Computed values

A15 Nb3Ge (space group Pm-3n) by PBE -> shear modulus μ 57.6 GPa, modulus of elasticity 156 GPa
DyNiSn (space group Pnma) by r2SCAN -> shear modulus μ 46 GPa, modulus of elasticity 119 GPa
Be2SiO4 (space group I-42d) by r2SCAN -> shear modulus μ 127.8 GPa, modulus of elasticity 317 GPa; vs measured: Be2SiO4 (R-3): shear modulus 98.9 GPa (isotropic average of measured elastic constants)
IrReO6 (space group R-3) by r2SCAN -> shear modulus μ 94.1 GPa, modulus of elasticity 190 GPa
GdTiSi (space group P4/nmm) by PBE -> shear modulus μ 46 GPa, modulus of elasticity 116 GPa
Mo5B3 (space group I4/mcm) by PBE -> shear modulus μ 165 GPa, modulus of elasticity 417 GPa
Tc6N (space group P-31m) by r2SCAN -> shear modulus μ 150 GPa, modulus of elasticity 390 GPa
CoPd4Be5 (space group P4/mmm) by r2SCAN -> shear modulus μ 102 GPa, modulus of elasticity 260 GPa
Rb2CdP2O7 (space group P21/c) by r2SCAN+rVV10 -> shear modulus μ 15 GPa, modulus of elasticity 40 GPa
Ag2HgSnS4 (space group I-4) by r2SCAN+rVV10 -> shear modulus μ 11 GPa, modulus of elasticity 32 GPa
Tm2CoPa4O14 (space group C2/m) by r2SCAN+U -> shear modulus μ 76 GPa, modulus of elasticity 204 GPa
CaCo2P2 (space group I4/mmm) by r2SCAN -> shear modulus μ 87 GPa, modulus of elasticity 202 GPa
NaB3O5 (space group C2221), ISPIN = 1 by r2SCAN+rVV10 -> shear modulus μ 36.6 GPa, modulus of elasticity 96.2 GPa
Nb9Ru4Os3 (space group Pm-3m) by PBE -> shear modulus μ 48 GPa, modulus of elasticity 135 GPa
YCuS2 (space group Pnma) by r2SCAN+rVV10 -> shear modulus μ 32 GPa, modulus of elasticity 85 GPa
NiNbS2 (space group P63mc) by r2SCAN -> shear modulus μ 75 GPa, modulus of elasticity 191 GPa
Hf4AsTe3 (space group P-6m2) by r2SCAN -> shear modulus μ 73 GPa, modulus of elasticity 180 GPa
Sb2O3 (space group Pccn) by r2SCAN+rVV10 -> shear modulus μ 30 GPa, modulus of elasticity 69 GPa
ullmannite-type BiIrS by r2SCAN+rVV10 -> shear modulus μ 84 GPa, modulus of elasticity 211 GPa
Al(OH)F2 (space group Cmm2) by r2SCAN -> shear modulus μ 28 GPa, modulus of elasticity 73 GPa
NaReN2 (space group P63/mmc) by r2SCAN -> shear modulus μ 127.5 GPa, modulus of elasticity 315 GPa
LuAg4 (space group I4/m) by r2SCAN -> shear modulus μ 34 GPa, modulus of elasticity 91 GPa
Ca3Ge4B12 (space group P2/m) by PBE -> shear modulus μ 55 GPa, modulus of elasticity 139 GPa
CrReO3F3 (space group P1) by r2SCAN+U -> shear modulus μ 47.2 GPa, modulus of elasticity 96.5 GPa